| compound | symmetry | system | theory | remark | result | experiment |
|---|---|---|---|---|---|---|
| rhombohedral AlN₂Sc | R3̄m | - | HSEsol | - | theoretical smallest direct gap 2.642 eV | - |
| trigonal Al₃AsNP | P3m1 | (112̄0) biaxial strain, ε∥ = +1%, ε⊥ = 0 | DFT-HSE06 | - | elastic strain energy 2.901 meV per atom; average in-plane stress (tensile positive) 2.594 GPa | - |
| tetragonal N₄Ta₃V₃ | P4mm | - | PET-OMat-S (machine-learned potential) | - | elastic stiffness coefficient c44 39.84 GPa; Poisson's ratio (Voigt–Reuss–Hill average) 0.354; longitudinal sound velocity vl (polycrystalline) 6.110 km s⁻¹; vt (polycrystal) 2.905 km s⁻¹; Debye temperature from elastic constants 435.6 K | - |
| orthorhombic Ba₄SSe₃ | Cmmm | - | DFT-PBEsol | - | vt (polycrystal) 2.178 km s⁻¹; Debye temperature from elastic constants 222.0 K | - |
| NbCoPdSi2 | I-4m2 | - | DFT-HSE06 | doubtful | incompressibility 185 GPa | - |
| tetragonal AlBTi₂Zr | P4/mmm | - | HSEsol | - | elastic stiffness coefficient c33 349.8 GPa; elastic stiffness coefficient c44 83.23 GPa; Poisson's ratio (Voigt–Reuss–Hill average) 0.194; longitudinal sound velocity vl (polycrystalline) 7.949 km s⁻¹; vt (polycrystal) 4.898 km s⁻¹; Debye temperature from elastic constants 633.8 K | - |
| tetragonal Fe₂PSiY | I4mm | - | vdW-DF-cx | - | mean density of states in a window of roughly ±0.2 eV centred on EF 0.525 states/eV per atom | - |
| orthorhombic AlCuO₂ | Pna2₁ | - | DFT-HSE06 | without LO-TO splitting | highest optical phonon frequency at Γ 836 cm^-1 | AlCuO2 (delafossite, R-3m): highest zone-centre phonon = 767 cm⁻¹ (powder, Raman spectroscopy) |
| RuPtO4 | Cmmm | -1.2% biaxial strain in the (001) plane | MS1 | - | mean density of states in a window of roughly ±0.2 eV centred on EF 0.562 states/eV per atom; elastic strain energy 4.728 meV per atom; average in-plane stress (tensile positive) -5.372 GPa | - |
| cubic Mg₃Se₄Zn | P4̄3m | - | DFT-r2SCAN | - | average volume per atom 25.4 Å³ per atom | - |
| rhombohedral GaTeY₂ | R3̄m | - | DFT-HSE06 | - | mean density of states in a window of roughly ±0.2 eV centred on EF 0.339 states/eV per atom; average vF 6.289 10⁵ m/s | - |
| monoclinic Br₂CsFSn | P2₁/m | - | DFT-r2SCAN | - | formation enthalpy -1.89 eV/atom | - |
| tetragonal CaNPdSi | P4/nmm | - | DFT-HSE06 | - | lowest q = 0 optical phonon frequency ν_opt (minus sign if imaginary) 101.3 cm^-1 | - |
| LiScTe2 | R-3m | - | DFT-HSE06 | - | theoretical smallest direct gap 2.085 eV; directional harmonic mean hole mass ⟨1/mh*⟩⁻¹ 0.298 m0 | - |
| tetragonal Li₂MgSiTe₄ | I4̄2m | -2% [100] uniaxial strain | DFT-HSE06 | - | theoretical energy band gap 2.22 eV | - |
| BaMn2Bi2 | I4/mmm | - | r2SCAN+rVV10 | - | highest spin moment of any atom 4.355 Bohr magnetons | ordered moment = 3.83 μB (ThCr2Si2-type, single crystal, for Mn, 4 K, single-crystal neutron diffraction) |